Calculated properties

AlB2-type manganese diboride / optB86b-vdW / density of states within about 0.4 eV of the Fermi energy 0.275 states/eV per atom / highest spin magnetic moment among all atomic sites 2.360 μ_B [experiment: ordered moment 2.6 μB (powder, for Mn, neutron diffraction)]
N₅Ta₃W₂ (space group #38), neutral N vacancy (site 3 of 5), 50-atom cell / DFT-PBEsol / density of states within about 0.4 eV of the Fermi energy 0.324 states/eV per atom
Au₃Sc₄Sn (space group #166), Al dopant on a Sn site, 1 in 4 / DFT-HSE06 / density of states within about 0.4 eV of the Fermi energy 0.488 states/eV per atom
BaCuTe2 (space group P4/nmm) / OFR2 / density of states within about 0.4 eV of the Fermi energy 0.339 states/eV per atom
Ca₂Ga₃Ir₄Zn (space group #115) / MS-B86bl / density of states within about 0.4 eV of the Fermi energy 0.406 states/eV per atom
AuPt₂Te₃ (space group #164), S dopant on a Te site, 1 in 18 / HSE12 / density of states within about 0.4 eV of the Fermi energy 0.248 states/eV per atom
CrFe₄Ir (space group #216), Co dopant on an Ir site, 1 in 4 / DFT-r2SCAN / density of states within about 0.4 eV of the Fermi energy 0.760 states/eV per atom / spin polarization around the Fermi energy 36.67 % / total spin moment m_s of the cell 60.71 μ_B / highest spin magnetic moment among all atomic sites 3.078 μ_B
Cu₂Ga₂InMg₇ (space group #24), far pair / r2SCAN+rVV10 / density of states within about 0.4 eV of the Fermi energy 0.348 states/eV per atom